Cs4Si5P4S6 (I-4, No. 82); HSE06 hybrid DFT; calculated band gap E_g 2.46 eV
ordered Cs0.5K0.5BeVO4 (P-3m1, No. 164); r2SCAN+rVV10; calculated band gap E_g 3.63 eV
Na3Lu4AuO8 (R-3m); HSE06 hybrid DFT; calculated band gap E_g 3.68 eV
Zn2VN3 (Cmc21, No. 36); GW (G0W0 from r2SCAN); calculated band gap E_g 2.36 eV [measured: Zn2VN3 (alloy, P63mc): band gap 2.15 eV (film, optical transmittance edge)]
SrCd2P2 (P-3m1, No. 164); HSE06 with spin-orbit coupling; calculated band gap E_g 1.47 eV [measured: band gap 1.29 eV (a direct gap, at 298 K, by photoluminescence, on a powder)]
Mn2F5 (C2/c, No. 15); PBE+U; calculated band gap E_g 0.59 eV
KAu3S2 (R-3m); HSEsol; calculated band gap E_g 3.71 eV
stannite Cu2FeSnS4; DFT (PBE); calculated band gap E_g 0.00 eV [measured: band gap 1.3 eV]
TlPrHgTe3 (R3m, No. 160); HSE06 hybrid DFT (remark: 4f levels left out); calculated band gap E_g 1.08 eV
KZnSb (P63/mmc, No. 194); HSE06 hybrid DFT; calculated band gap E_g 1.42 eV
La3SbO3 (C2/m, No. 12); r2SCANh; calculated band gap E_g 1.44 eV
SBr2 (Fdd2); HSE06 hybrid DFT; calculated band gap E_g 2.56 eV
LuTaO4 (Cmc21, No. 36); HSE06 hybrid DFT; calculated band gap E_g 5.18 eV
NaVP2S6 (Fdd2, No. 43); r2SCAN meta-GGA; calculated band gap E_g 0.72 eV
FePS4 (P-42m, No. 111); r2SCAN+rVV10; calculated band gap E_g 0.55 eV
Sc6NiTe2 (P-62m, No. 189); r2SCAN meta-GGA; calculated band gap E_g 0.00 eV [measured: band gap 0 eV (a metal, no gap)]